HSE06 hybrid DFT run on ordered NbAs0.25P0.75 (space group Pmm2), -3% biaxial strain in the (001) plane finished: calculated band-gap energy = 0.00 eV
HSE06 hybrid DFT run on Ta3Nb2W (space group Cmmm) finished: calculated band-gap energy = 0.00 eV
HSE06 hybrid DFT run on ordered Sc0.75In0.25N (space group Pm-3m) finished: calculated band-gap energy = 1.44 eV
HSE06 hybrid DFT run on V2Sn (space group I4/mmm), at 6 GPa finished: calculated band-gap energy = 0.00 eV
HSE06 hybrid DFT run on MgPt5As (space group P4/mmm) finished: calculated band-gap energy = 0.00 eV
DFT-LDA run on YScCuNi (space group F-43m), on the lattice of YScIrNi finished: calculated band-gap energy = 0.00 eV
HSE06 hybrid DFT run on B3As2Sb (space group I-4m2), at 10 GPa finished: calculated band-gap energy = 1.41 eV
HSE06+D3(BJ) run on hexagonal gallium monosulfide, -0.75% uniaxial strain along [0001] finished: calculated band-gap energy = 2.37 eV; vs measured: unstrained GaS (beta polytype, hexagonal, P63/mmc): band gap = 2.59 eV (77 K)
HSEsol run on Cr4Pd (space group Fmmm) finished: calculated band-gap energy = 0.00 eV
HSE06 hybrid DFT run on Zr8In (space group I4/mmm) finished: calculated band-gap energy = 0.00 eV
r2SCAN meta-GGA run on Sr2CuGa3 (space group Pmm2) finished: calculated band-gap energy = 0.00 eV
HSE06 hybrid DFT run on Cd2Si2AsSb3 (space group C2) finished: calculated band-gap energy = 0.90 eV
DD-r2SCANH run on HfSiC2 (space group P6_3mc), at 2.5 GPa finished: calculated band-gap energy = 1.79 eV
DD-PBE0 run on rhombohedral potassium metaniobate, +1.6% biaxial strain in the (11-20) plane finished: calculated band-gap energy = 3.98 eV
HSE06 hybrid DFT run on YPd3Au2 (space group Cmmm) finished: calculated band-gap energy = 0.00 eV
r2SCAN0 run on SrNbNO2 (space group I4cm), +1% uniaxial strain along [110], other dimensions held finished: calculated band-gap energy = 3.76 eV; vs measured: unstrained SrNbNO2 (perovskite, I4/mcm): band gap = 1.8 eV (powder, UV-vis diffuse reflectance spectroscopy)
HSE06 hybrid DFT run on ilmenite-type MnNiO3 (space group R-3), -2% biaxial strain in the (0001) plane finished: calculated band-gap energy = 3.58 eV; vs measured: MnNiO3 (rhombohedral, R-3): band gap = 2.2 eV (nanostructure, UV-visible absorption)
RS-DDH run on beta-SrGeP2O8, +1% uniaxial strain along [010] finished: calculated band-gap energy = 8.14 eV
TASK run on K2PbSTe (space group P2_1/m) finished: calculated band-gap energy = 1.99 eV
LDA+SOC run on Al3PSb2 (space group P3m1) (remark: doubtful: the gap is so narrow that the bands may be crossed or inverted) finished: calculated band-gap energy = 0.03 eV
DFT-LDA run on LiIrS2 (space group P-3m1) finished: calculated band-gap energy = 0.98 eV
HSE06 hybrid DFT run on FeNi5 (space group P2/m) finished: calculated band-gap energy = 0.00 eV
HSE06 hybrid DFT run on MgV2O5 (space group Cmcm) finished: calculated band-gap energy = 3.50 eV
r2SCAN+rVV10 run on palladium(II) selenite (space group P2_1/m), -1.6% biaxial strain in the (001) plane finished: calculated band-gap energy = 1.25 eV; vs measured: PdSeO3 (P21/m): optical gap = 2.71 eV (nanostructure, 2 layers, UV-vis absorption)